Within r2SCAN meta-GGA, monoclinic Li$_{3}$PSe$_{3}$S (Cm) is found to have a ΔE$_{f}$ of -0.94 eV/atom.
cubic MgPtPdAl (F$\bar{4}$3m) was studied in r2SCAN meta-GGA, where its lattice constant a equals 6.186 Å, its density equals 9.899 g/cm^3 and its mean NN distance equals 2.679 Å.
orthorhombic TiW (Pmm2) was studied in SCAN, where its ΔE$_{f}$ equals 0.04 eV/atom.
Within BEEF-vdW, tetragonal SrCaSb (I4/mmm) (remark: doubtful: the gap is so narrow that the bands may be inverted) is found to have a CBM effective mass of 0.68 m0.
orthorhombic MgMnPt$_{2}$ (Pmmm) (at 4.5 gigapascals) was studied in HSE06 hybrid DFT, where its calculated bandgap energy equals 0.00 eV.
K2YTlI6 (R3) was studied in r2SCAN meta-GGA, where its lattice constant a equals 8.613 Å, its unit-cell parameter c equals 22.19 Å, its density equals 3.959 g/cm^3 and its mean NN distance equals 3.178 Å.
trigonal TiHfSSe$_{3}$ (P3m1) (at 1 gigapascals) was studied in r²SCAN+rVV10, where its relative volume change equals -2.842 %.
Y2PdAuAl4 (Amm2) was studied in r2SCAN meta-GGA, where its resistivity ρ at 300 K equals 24.9 μΩ cm.
tetragonal Au$_{2}$CuAl (P4/mmm) was studied in HSE06 hybrid DFT (remark: doubtful: it includes the strain energy of another functional's geometry), where its ΔE$_{f}$ equals -0.28 eV/atom.
rhombohedral CsHF$_{2}$ (R$\bar{3}$m) was studied in r2SCAN meta-GGA (remark: doubtful), where its hole effective mass (harmonic mean over directions) equals 3.926 m0.
CaZnSi3 (I4mm) was studied in PET-MAD-S 1.6 (machine-learned potential), where its elastic modulus C$_{11}$ equals 90.22 GPa, its elastic modulus C$_{12}$ equals 73.98 GPa, its elastic modulus C$_{13}$ equals 48.34 GPa, its elastic modulus C$_{33}$ equals 141.9 GPa and its elastic modulus C$_{44}$ equals 36.35 GPa.
Within r2SCAN meta-GGA, trigonal Mg$_{2}$GeO$_{4}$ (P$\bar{3}$m1) is found to have an average volume per atom of 11.0 A^3/atom. In the lab, Mg2GeO4 (Fd-3m) shows a volume of 10.01 Å³/atom (diffraction).
trigonal MgAgCl$_{3}$ (P$\bar{3}$1m) was studied in r²SCAN-L, where its average volume per atom equals 22.8 A^3/atom.
Within DFT (PBEsol), orthorhombic Sr$_{2}$CoRuFe$_{2}$Si$_{4}$ (C222) is found to have a θ$_{D}$ from elastic constants of 443.7 K.
Within DFT-LDA, L12 Ni3Ge (Pm-3m) (-4.5% biaxial strain in the (111) plane) is found to have a lowest zone-centre optic mode frequency (negative when imaginary) of 166.3 cm-1.
monoclinic La$_{2}$Y$_{2}$PSbBi$_{2}$ (P2/m) was studied in r²SCAN+SOC, where its DOS within ~0.2 eV of E$_{F}$ equals 0.146 states/eV per atom.
monoclinic Na$_{2}$ZnSiSe$_{2}$S$_{2}$ (C2) was studied in DFT (PBEsol) (remark: without LO-TO splitting), where its highest Γ-point phonon frequency equals 511 cm-1.
HfZrS3Te (Cm) (+1.5% biaxial strain in the (100) plane) was studied in r²SCAN+D3(BJ), where its average volume per atom equals 25.8 A^3/atom.
Cu3Au-type PtNi$_{3}$ (+2% biaxial strain in (110), no Poisson relaxation) was studied in r2SCAN meta-GGA, where its total magnetic moment per atom equals 0.73 μB per atom. Experimentally, unstrained PtNi3 (Cu3Au type, Pm-3m) has a saturation moment per atom of 0.415 μB (0 K, ordered state).
rhombohedral CsFeF$_{6}$ (R$\bar{3}$m) was studied in MACE-MPA-0+D3(BJ) (machine-learned potential) (remark: doubtful: it relaxed to a cell whose proportions differ from the given one's by over 8%), where its lowest zone-centre optic mode frequency (negative when imaginary) equals -40.05 cm-1.
Sr2MnZnO2Se2 (Cm) was studied in PET-OMat-S (machine-learned potential), where its θ$_{D}$ from elastic constants equals 280.1 K.
Within DFT (PBEsol), orthorhombic Sr$_{2}$InSi (Amm2) is found to have an average volume per atom of 30.9 A^3/atom.
orthorhombic CdTe (Cmc2$_{1}$) was studied in HSE06 hybrid DFT, where its calculated bandgap energy equals 1.54 eV. As measured, CdTe (phase not stated) has a band gap of 1.44 eV (298 K, one of two phases listed, phase not identified).
tetragonal BaRhCoP$_{2}$ (I$\bar{4}$m2) was studied in WC, where its DOS within ~0.2 eV of E$_{F}$ equals 0.834 states/eV per atom.
Within r2SCAN meta-GGA, AgTaWMo (Pm) is found to have an avg. NN distance at the Ag site (14 neighbors) of 2.991 Å.
Within optB88-vdW, LaTaNbIr2 (F222) is found to have a DOS within ~0.4 eV of E$_{F}$ of 0.665 states/eV per atom and a formation energy referenced to the I4/mmm phases of LaTa$_{2}$Ir$_{2}$ and LaNb$_{2}$Ir$_{2}$ of 1.315 meV atom⁻¹.
cubic IrSbSe (P2$_{1}$3) (lattice fixed to that of IrSbS) was studied in DFT (PBEsol), where its calculated bandgap energy equals 0.90 eV.
Within PET-MAD-S 1.6 (machine-learned potential), hexagonal RbIn$_{2}$TlSe$_{4}$ (P$\bar{6}$m2) is found to have a ΔE$_{f}$ of -0.86 eV/atom.
Within HSE06 hybrid DFT, tetragonal AlGe$_{2}$Sb (I$\bar{4}$2d) ((001) plane strained biaxially by -0.8%) is found to have a lowest zone-centre optic mode frequency (negative when imaginary) of 67.14 cm-1.
HfZr2Au3Ag3Zn3 (Imm2) was studied in r2SCAN meta-GGA, where its ΔE$_{f}$ equals -0.30 eV/atom.
La2O3 (Pbcn) was studied in DFT (PBEsol), where its lattice constant a equals 8.842 Å, its unit-cell edge length b equals 6.144 Å, its unit-cell parameter c equals 6.184 Å, its density equals 6.441 g/cm^3, its mean NN distance equals 2.370 Å and its avg. distance from La to its 6 NNs equals 2.435 Å. As measured, La2O3 (P-3m1) has a density of 6.51 g/cm³ (theoretical full density).
Within r2SCAN meta-GGA, rhombohedral Ba$_{3}$La$_{2}$Y$_{2}$O$_{9}$ (R3) is found to have a CBM effective mass of 0.57 m0.